RPBE predicts that a (0 0 1) slab of HfNi2Si2 (I4/mmm) (slab: large) has an E_ad of C using RPBE of 1.76 eV. r2SCAN+rVV10 predicts that La5Bi2Sb2 (Cmce) has a modulus of elasticity in shear of 20 GPa and a tensile modulus of 52 GPa. r2SCAN meta-GGA gives TiV3N4 (Pm-3m) (ISPIN = 1) a volume per atom of 9 A^3/atom. r2SCAN meta-GGA gives Ti36In18CN17 (P-3m1) (ISPIN = 1) a crystallographic density D_x of 6.50 g/cm^3, a cohesive energy of the solid of 5.37 eV/atom and a DOS at the Fermi level of 0.541 per eV per atom. r2SCAN+rVV10 gives CaHg2Te3 (Cc) a formation energy per atom of -0.6 eV/atom. In experiments on Rb2Te (phase not stated), the band gap is 3.3 eV. G0W0 with spin-orbit coupling predicts that antifluorite Rb2Te (Fm-3m) has a calculated VBM–CBM gap of 3.5 eV. In the lab, BiTaO4 (Pnna) shows a volume of 13.72 Å³/atom (diffraction). HSE06 hybrid DFT gives triclinic BiTaO4 a volume per atom of 14 A^3/atom. HSE06 hybrid DFT gives CaAgP (P63/mmc) a calculated smallest direct band-gap energy E_g,dir of 0.88 eV and a calculated energy gap including spin-orbit interaction of 0.81 eV. r2SCAN meta-GGA gives La2CoSn4 (Amm2) a magnetic moment of 0.0 μ_B/atom. DFT (PBEsol) predicts that Fe8Al2Si (C2/m) has a modulus of elasticity in shear of 100 GPa and a tensile modulus of 258 GPa. a hydrogen-like model (on r2SCAN+rVV10's band mass) gives La on Sr's site in Sr2Sb2O7 (Imma) (remark: a hydrogen-like estimate) a dopant donor level below the CBM (HSE06) of 0.03 eV and a deepest defect level from the nearest band edge (HSE06) of 0.03 eV. HSE06 with spin-orbit coupling where it matters, at 300 K gives BaNdGaO4 (P2_12_12_1) (remark: without spin-orbit coupling) a conduction-band DOS effective mass from HSE06 of 0.52 m₀. Experimentally, PtSe2 (1T, P-3m1) has a band gap of 0.62 eV (film, bilayer, scanning tunneling spectroscopy). vdW-DF-cx gives 1T-PtSe2 (P-3m1) a calculated VBM–CBM gap of 0.0 eV. HSE06 hybrid DFT gives PrCuAsO (P4/nmm) (remark: 4f moments left out) a magnetic moment of 0.0 μ_B/atom. HSE06 hybrid DFT gives Zn2TaN3 (P31m) a calculated smallest direct band-gap energy E_g,dir of 2.89 eV and a crystallographic density D_x of 7.61 g/cm^3. r2SCAN+rVV10 gives the (10-2) surface of PbS3 (P21/m) an E_surf of 0.2 J/m². r2SCAN meta-GGA gives a (1 1 0) slab of Lu12Y11MoO26(O2)11 (Cm) (remark: may be polar) an E_surf of 1.0 J/m². Experiment gives ZnO (P63mc) a saturation moment per atom of 0.0045 μB (298 K, defect-induced, 480 nm sputtered oxygen-tuned film; thicker films diamagnetic, SQUID magnetometry). r2SCAN+rVV10 gives wurtzite ZnO (P6_3mc) a magnetic moment of 0.0 μ_B/atom. r2SCAN+rVV10 gives LiGeSbSe3 (P3m1) a crystallographic density D_x of 5.31 g/cm^3, an energy relative to the most stable decomposition products of 47 meV per atom and a cohesive energy of the solid of 3.28 eV/atom. r2SCAN meta-GGA gives the neutral N vacancy (V_N) in ZnAl2GeN4 (Pmn2_1) (N-rich conditions) an E_form of 4.8 eV. r2SCAN meta-GGA gives Ca3NBr3 (P2_1/m) a volume per atom of 25 A^3/atom. r2SCAN+rVV10 predicts that Ga3SiCN3 (P3m1) has a formation energy per atom of -0.6 eV/atom. HSE06 hybrid DFT predicts that RbAuTe (Pmma) has a calculated VBM–CBM gap of 1.6 eV. r2SCAN+rVV10 predicts that a (02-21) slab of SeF6 (R-3) has an E_surf of 0.1 J/m². spin-polarised G0W0 from r2SCAN (with PBEsol+U's spin-orbit coupling added) predicts that FeNbO4 (C2/m) (start: r²SCAN) has a r2SCAN+G0W0 band gap with SOC of 3.05 eV, an exchange splitting of the conduction band edge from G0W0 on top of r2SCAN including spin-orbit coupling of 0.00 eV and an E(lowest empty d) − E_CBM (G₀W₀/r²SCAN + SOC) of 0.00 eV. r2SCAN meta-GGA predicts that a (1 1 2) slab of HfCuSiAs (P4/nmm) has a vacuum work function of 4.5 eV. r2SCAN meta-GGA gives SnGeS2 (Pmc2_1) a hole effective mass in the heaviest direction of 1.10 m₀, a splitting between the top two valence bands at the VBM of 0.42 eV, a smallest energy separation to the next band among states near the valence band maximum of 0.25 eV and a magnitude of the exchange splitting of the valence band edge of 0.00 eV. r2SCAN+rVV10 gives hawleyite (CdS) a particle elongation (Gibbs–Wulff construction) of 1, a Wulff shape flatness of 1, a proportion of the equilibrium particle surface occupied by the dominant facet type of 97 %, a Wulff-averaged surface energy of 0.587 J/m², an E_form (5 nm NP) of -0.663 eV/atom and a Wulff shape sphericity Ψ of 0.91. DFT (PBEsol) gives TaGe2 (P6222) a modulus of elasticity in shear of 115 GPa and a tensile modulus of 281 GPa. DFT-LDA predicts that La2Cu2Ag (Cmmm) has a crystallographic density D_x of 7.98 g/cm^3 and a DOS at the Fermi level of 0.67 per eV per atom. a search for surface states (r2SCAN) predicts that Bi2Mg4O9 (P-3c1) (face: (0 0 1), atoms: as cut) has a calculated surface bandgap E_g of 1.65 eV. r2SCAN+rVV10 predicts that Hf2ZrGaN (Cmcm) has a particle elongation (Gibbs–Wulff construction) of 1.04, a Wulff shape flatness of 1.02, a proportion of the equilibrium particle surface occupied by the dominant facet type of 35 %, a Wulff-averaged surface energy of 2.315 J/m², an E_form (5 nm NP) of -0.884 eV/atom and a Wulff shape sphericity Ψ of 0.94.